First-principles data

crystal	space group	system	functional	result	expt.
PtNO2F6	Cmmm	at 4 GPa	r2SCAN+D3(BJ)	length of lattice vector a 6.218 angstrom; lattice parameter b 6.701 angstrom; unit-cell parameter c 5.408 angstrom; crystal density 5.233 g/cm³; ⟨dNN⟩ 1.666 angstrom; shortest bond length from O to its first coordination sphere 1.130 angstrom	-
Al10Cu2MoW3	P4/mmm	(001) biaxial strain, ε = -0.5%	DFT (r2SCAN)	length of lattice vector a 5.287 angstrom; unit-cell parameter c 8.217 angstrom; crystal density 7.551 g/cm³; ⟨dNN⟩ 2.643 angstrom; shortest bond length from Cu to its first coordination sphere 2.643 angstrom; maximum first-shell bond length around copper 2.711 angstrom	-
Ru2CeAs2	I4/mmm	(001) biaxial strain, ε = +1%	DFT (PBEsol)	length of lattice vector a 4.184 angstrom; unit-cell parameter c 10.11 angstrom; crystal density 9.234 g/cm³; ⟨dNN⟩ 2.590 angstrom; shortest bond length from Ru to its first coordination sphere 2.430 angstrom; maximum first-shell bond length around ruthenium 2.430 angstrom	unstrained Ru2CeAs2 (I4/mmm): a = 4.17, c = 10.387 Å (300 K, powder XRD)
C6H12	P21/c	at 2 GPa	HSE06+D3	length of lattice vector a 5.039 angstrom; lattice parameter b 10.59 angstrom; unit-cell parameter c 9.744 angstrom; crystal density 1.174 g/cm³; ⟨dNN⟩ 1.090 angstrom; shortest bond length from C to its first coordination sphere 1.087 angstrom	C6H12 (P21/c): a = 5.393 Å (single crystal, 110 K, single-crystal X-ray diffraction, on the paper's own axes)